DFT results

| compound | symmetry | case | method | remark | result | measured |
|---|---|---|---|---|---|---|
| GaAl4P5 | I-4 | - | GGA-PBEsol | doubtful | electron effective mass 0.33 m_e | - |
| In2AlP2As | P3m1 | selenium atom occupying a phosphorus lattice site (Se_P) (next to 3 Al and 1 In), 1 out of 8 | GGA-PBE | - | lattice constant a 4.195 Å; lattice constant c 10.25 Å; mean distance from the doped site to its 4 nearest neighbours 2.707 Å; change in volume per atom 2.484 % | - |
| InGaSe2 | R3m | sheet, 1 layer | PET-OMat-S+D3(BJ) (machine-learned potential) | - | cleavage energy 0.31 J/m2 | - |
| NiCuZn2 | Pmmm | cobalt atom occupying a copper lattice site (Co_Cu), biaxial ε∥ = -2.4% on (010) ≡ {001}_tet, 25% Co | WC | doubtful: the average over energy may be far from the value at the Fermi level itself, and can even change the other way | density of states within about 0.4 eV of the Fermi level 0.427 states/eV per atom | - |
| monoclinic argentic oxide(001) | - | thickness t = 10.7 Å | PBE+D3(BJ) | doubtful: it includes the strain energy of another functional's geometry | surface energy 1.10 J/m2 | - |
| dicalcium nitride hydride(10-10) | P-3m1 | thickness t = 9.0 Å | HSE06@PBE | - | electron affinity 1.08 eV | - |
| WMoSe4 | Pmma | ultrathin sheet, 4-layer slab | PBE+D3(BJ) | - | electron effective mass 0.73 m_e | - |
| α-PbO2-type tin(IV) oxide(100) | Pbcn | thickness t = 9.5 Å | r²SCAN | - | calculated band gap 1.70 eV | SnO2 (Pbcn): band gap = 3.79 eV (film, (100) face, optical transmittance) |
| Ti4Al2CN | P-3m1 | neutral missing aluminum atom (v_Al), 32-atom host supercell, chemical potentials taken from the elemental phases | DFT-LDA | doubtful: it includes the strain energy of another functional's geometry | formation energy 3.31 eV | - |
| VNbO4 | P-42_1m | - | CHGNet 0.3.0 (machine-learned potential) | - | volume 11.6 Å³/atom | - |
| BaSrF2I2 | Imma | - | LAK | doubtful: it includes the strain energy of another functional's geometry | energy of mixing from BaFI and SrFI in the P4/nmm structure 16.44 meV/atom | - |
| quartz (silicon(IV) oxide) | P3_221 | - | SevenNet-l3i5 (machine-learned potential) | - | volume 13.4 Å³/atom | volume = 12.62 Å³/atom (diffraction) |
| InSc2N3 | Amm2 | tin atom occupying an indium lattice site (Sn_In) (site 1 of 2), 1 out of 4 | GGA-PBEsol | - | substitution energy 0.70 eV | - |
| dibarium nitride(11-20) | R-3m | thickness t = 3.9 Å | r²SCAN | - | mean distance to the nearest neighbour 2.495 Å; distance between the film's outermost nuclei 2.311 Å; shortest distance between two atoms 2.495 Å | - |
| WReS4 | Cm | - | GGA-PBEsol | doubtful: it includes the strain energy of another functional's geometry | formation energy -0.72 eV/atom | - |
| monoclinic zirconium(IV) oxide(001) | - | thickness t = 5.2 Å | GGA-PBEsol | - | ionization potential 7.13 eV | - |
| LaLu3O4Cl4 | I4mm | - | GGA-PBE | - | mean distance to the nearest neighbour 2.494 Å; mean distance from Lu to its 4 nearest neighbours 2.198 Å | - |
| CuSnO2 | P4mm | - | SevenNet-l3i5 (machine-learned potential) | doubtful: it includes the strain energy of another functional's geometry | formation energy -0.85 eV/atom | - |
| pseudocubic cadmium indium selenide | - | silver atom occupying a cadmium lattice site (Ag_Cd), 1 out of 4 | GGA-PBEsol | - | lattice constant a 5.763 Å; lattice constant c 5.911 Å; mean distance from the doped site to its 4 nearest neighbours 2.584 Å; change in volume per atom -0.773 % | - |
| Mn3Sn(0001) | P6_3/mmc | thickness t = 6.5 Å | GGA-PBE | - | work function 4.27 eV | - |
| Ba2N2C2S2ICl | Pm | - | GGA-PBEsol | - | mean distance from Cl to its 4 nearest neighbours 3.228 Å; mean distance from I to its 4 nearest neighbours 3.386 Å | - |
| Al | Fm-3m | (110) surface, 8.5 Å film | GGA-PBEsol | - | work function 3.94 eV | work function = 4.28 eV (fcc, (110) face) |
| diantimony trisulfide | C2/m | ultrathin sheet, 2-layer slab | PBE+D3(BJ) | - | cleavage energy 0.32 J/m2 | - |
| W2SSe2Te | Cm | - | r²SCAN+D3(BJ) | - | hole mass (harmonic mean over directions) 0.898 m_e | - |